Computed values

- AlB2N3 (P63/mmc): r²SCAN+rVV10 near-Fermi-level density of states (DOS, window half-width ≈ 0.4 eV) 0.368 states/eV per atom
- NbW3Se8 (Imm2), +3% shear strain between [001] and [010]: GFN1-xTB (tight binding) near-Fermi-level density of states (DOS, window half-width ≈ 0.4 eV) 0.358 states/eV per atom
- PbGe15 (P3m1, no. 156): PBEsol near-Fermi-level density of states (DOS, window half-width ≈ 0.4 eV) 0.096 states/eV per atom
- Li2Fe2PAs (P4mm, no. 99), magnetic moments reversed on every other (100) plane: LAK near-Fermi-level density of states (DOS, window half-width ≈ 0.4 eV) 0.500 states/eV per atom, largest atomic spin magnetic moment 2.359 μ_B
- Co3Pd (P-3m1, no. 164): PBE near-Fermi-level density of states (DOS, window half-width ≈ 0.4 eV) 1.024 states/eV per atom, electron spin polarization in an energy window around E_F -59.16 %, largest atomic spin magnetic moment 1.973 μ_B
- HfMoSi (Pnma, no. 62): r2SCAN near-Fermi-level density of states (DOS, window half-width ≈ 0.4 eV) 0.395 states/eV per atom
- Li2Pd3SC8 (R-3m, no. 166): r2SCAN near-Fermi-level density of states (DOS, window half-width ≈ 0.4 eV) 0.521 states/eV per atom
- HfMo2TiO8 (P2/m, no. 10), +1.5% strain applied along the [001] axis: r²SCAN+D3(BJ) near-Fermi-level density of states (DOS, window half-width ≈ 0.4 eV) 0.308 states/eV per atom, electron spin polarization in an energy window around E_F 99.36 %, largest atomic spin magnetic moment 1.053 μ_B
- Mo2Re2SSe7 (P3m1, no. 156), under an applied pressure of 6 GPa: r²SCAN+rVV10 near-Fermi-level density of states (DOS, window half-width ≈ 0.4 eV) 0.509 states/eV per atom
- HfZrMoN3 (P-3m1, no. 164): PBE near-Fermi-level density of states (DOS, window half-width ≈ 0.4 eV) 0.463 states/eV per atom
- Cs2LaTa2O8 (P4/mmm), +0.8% uniaxial strain along [100]: PBE (remark: doubtful: the average over energy may be far from the value at the Fermi level itself, and can even change the other way) near-Fermi-level density of states (DOS, window half-width ≈ 0.4 eV) 0.380 states/eV per atom
- Si6C5Ge (P3m1, no. 156), under an applied pressure of 4.5 GPa: LDA near-Fermi-level density of states (DOS, window half-width ≈ 0.4 eV) 0.139 states/eV per atom
- C14 Laves phase TiFe2 (P63/mmc, no. 194): PBE (remark: doubtful) near-Fermi-level density of states (DOS, window half-width ≈ 0.4 eV) 1.136 states/eV per atom, electron spin polarization in an energy window around E_F -8.34 %, largest atomic spin magnetic moment 1.671 μ_B [experiment: ordered moment 1.4 μB (for Fe, the largest, on the 6h site, at 4 K)]
- Mg3CdNi4O8 (Pm, no. 6), lattice fixed to that of Mg3CdZn4O8: PBE near-Fermi-level density of states (DOS, window half-width ≈ 0.4 eV) 0.474 states/eV per atom, electron spin polarization in an energy window around E_F -89.39 %, largest atomic spin magnetic moment 1.504 μ_B
- MnIn4 (Im-3m, no. 229): PBEsol near-Fermi-level density of states (DOS, window half-width ≈ 0.4 eV) 0.398 states/eV per atom, largest atomic spin magnetic moment 2.223 μ_B
- SrCoTeO2 (P4/mmm, no. 123): PBE (remark: doubtful: the average over energy may be far from the value at the Fermi level itself, and can even change the other way) near-Fermi-level density of states (DOS, window half-width ≈ 0.4 eV) 0.863 states/eV per atom
- TaNBr (P3m1, no. 156), under an applied pressure of 3 GPa: PBEsol near-Fermi-level density of states (DOS, window half-width ≈ 0.4 eV) 0.405 states/eV per atom
- Mg10TlIn (C2, no. 5), biaxially strained by -3.6% in the (001) plane: RPBE near-Fermi-level density of states (DOS, window half-width ≈ 0.4 eV) 0.384 states/eV per atom
- Ba2Ni5Ge4 (C2/m, no. 12), biaxially strained by +1.6% in the (010) plane: r2SCAN near-Fermi-level density of states (DOS, window half-width ≈ 0.4 eV) 0.563 states/eV per atom, strain energy 4.458 meV per atom, average of the two in-plane principal stresses (tension taken as positive) 2.316 GPa
- AlBP2 (P-6m2), at 3 GPa: r2SCAN near-Fermi-level density of states (DOS, window half-width ≈ 0.4 eV) 0.272 states/eV per atom
- TiTaSi4 (P21/m, no. 11): PBEsol near-Fermi-level density of states (DOS, window half-width ≈ 0.4 eV) 0.405 states/eV per atom
- Co3NiSi8 (Cmmm, no. 65), (001) plane strained biaxially by -4.5%, remaining dimensions unchanged: PBEsol near-Fermi-level density of states (DOS, window half-width ≈ 0.4 eV) 0.243 states/eV per atom, average of the two in-plane principal stresses (tension taken as positive) -25.25 GPa
- AgPb4Se4S4 (R3m, no. 160): r2SCAN near-Fermi-level density of states (DOS, window half-width ≈ 0.4 eV) 0.401 states/eV per atom
- Ba3Fe2O5Te (P4/mmm, no. 123): PBE near-Fermi-level density of states (DOS, window half-width ≈ 0.4 eV) 0.418 states/eV per atom, electron spin polarization in an energy window around E_F -36.07 %, largest atomic spin magnetic moment 3.129 μ_B